U3As4 (I-43d): theory against experiment

### Band gap
| source | value | notes |
|---|---|---|
| HSEsol | 0.00 eV | calculated |
| BLYP | 0.00 eV | calculated |
| MS0 | 0.00 eV | calculated |
| PBEsol | 0.00 eV | calculated |
| HSE06 | 0.00 eV | calculated |
| r2SCAN | 0.00 eV | calculated |
| expt. | 0 eV | Th3P4 type, metallic, no gap |

### Formation energy
| source | value | notes |
|---|---|---|
| r2SCAN | -1.096 eV/atom | calculated |
| PET-OMat-S (machine-learned potential) | -0.749 eV/atom | calculated |
| PBEsol | -0.674 eV/atom | calculated |
| expt. | -720 kJ/mol, or -1.066 eV/atom | formation enthalpy, 298 K |
| expt. | -720 kJ/mol, or -1.07 eV/atom | formation enthalpy, 298.15 K |

### Net moment
| source | value | notes |
|---|---|---|
| BLYP | 0.854 μB/atom | calculated |
| MS0 | 0.856 μB/atom | calculated |
| r2SCAN | 0.857 μB/atom | calculated |
| HSE06 | 0.857 μB/atom | calculated |
| HSEsol | 0.857 μB/atom | calculated |
| PBEsol | 0.844 μB/atom | calculated |
| expt. | 0.793 μB/atom | at 4 K, from the magnetisation, on a single crystal |
| expt. | 0.733 μB | saturation moment per atom, Th3P4 type |

### Bulk modulus
| source | value | notes |
|---|---|---|
| PET-OMat-S (machine-learned potential) | 96.83 GPa | calculated |
| expt. | 121 GPa | - |

### Lattice constant a
| source | value | notes |
|---|---|---|
| PBEsol | 8.365 Å | calculated |
| expt. | 8.521 Å | Th3P4 type |
| expt. | 8.507 Å | Th3P4 type |